With WC, we obtain for TaW2Ga [P4/mmm] a theoretical VBM–CBM gap of 0.00 eV.
With GAM, we obtain for hexagonal CuAuAl₂O₄ [P-6m2] (1 + 1 superlattice) a theoretical VBM–CBM gap of 1.17 eV.
In experiments on BiTaO4 (P-1), the band gap is 2.77 eV (powder, UV-visible diffuse reflectance). With HSE, we obtain for monoclinic BiTaO₄ [Cm] a theoretical smallest valence-to-conduction band gap at the same k-point of 4.812 eV.
Experiment gives unstrained Cu2MgSiS4 (orthorhombic, Pmn21) a band gap of 3.2 eV. With HSE, we obtain for tetragonal Cu₂MgSiS₄ [I-42m] (on the lattice of Cu2CdSiS4) a theoretical VBM–CBM gap of 2.85 eV.
Calculations on cubic MgO₂ (-3% biaxial strain in the (001) plane, other dimensions held) with LDA yield a strain energy E_s of 21.01 meV/atom and a mean in-plane stress (negative in compression) of -12.90 GPa.
Calculations on rhombohedral Pb₃Sn₂S₅ [R-3m] with HISS yield a theoretical VBM–CBM gap of 0.43 eV.
With DD-r2SCANH, we obtain for monoclinic NaO₂Cl [C2/c] a theoretical smallest valence-to-conduction band gap at the same k-point of 6.826 eV.
Calculations on rhombohedral Ti₃C [R-3c] with SevenNet-0 (machine-learned potential) yield a volume per atom of 14.3 Å³ per atom.
Calculations on monoclinic Sn₄SeTe₇ [Cm] with r2SCAN+rVV10 yield a mean bond length between the Sn site and its 6 nearest neighbours of 3.105 Å.
Calculations on hexagonal LiSrP [P-6m2] (-2.4% biaxial strain in the (11-20) plane) with HSE yield a cell length a of 4.205 Å, a c lattice constant of 4.138 Å, a D_calc of 3.237 g/cm3, an average nearest-neighbor distance ⟨d_NN⟩ of 2.664 Å, a min. Sr–1NN distance of 3.162 Å and a longest Sr–X distance (X = first-shell neighbor) of 3.227 Å.
With r²SCAN, we obtain for rhombohedral Sn₃C [R-3m] a density of electronic states g(E) within roughly 0.2 eV on either side of the Fermi level of 0.303 states/eV per atom.
Experimentally, unstrained LuPd2Sn (Fm-3m) has a band gap of 0 eV (a metal, no gap). With vdW-DF-cx, we obtain for LuPd2Sn [Fm-3m] (+0.75% shear strain between [001] and [110]) a theoretical VBM–CBM gap of 0.00 eV.
With r²SCAN, we obtain for Co2GeS4 [I-42m] (on the lattice of Mn2GeS4) (remark: doubtful: it relaxed to a cell whose proportions differ from the given one's by over 8%) a magnetic moment of 0.00 μB/atom.
Calculations on BaSrC2O6 [P21/m] with MACE-MPA-0+D3(BJ) (machine-learned potential) yield a volume per atom of 14.8 Å³ per atom.
Calculations on A15 Cr₃Ge (-1% biaxial strain in the (001) plane) with HSE (remark: without LO-TO splitting) yield a maximum zone-center phonon frequency (no LO-TO splitting) of 356 cm^-1.
Calculations on tetragonal Cu₅SbTe₂ [I4/mmm] (on the lattice of Ni5SbTe2) with HSE yield a density of electronic states g(E) within roughly 0.2 eV on either side of the Fermi level of 0.292 states/eV per atom.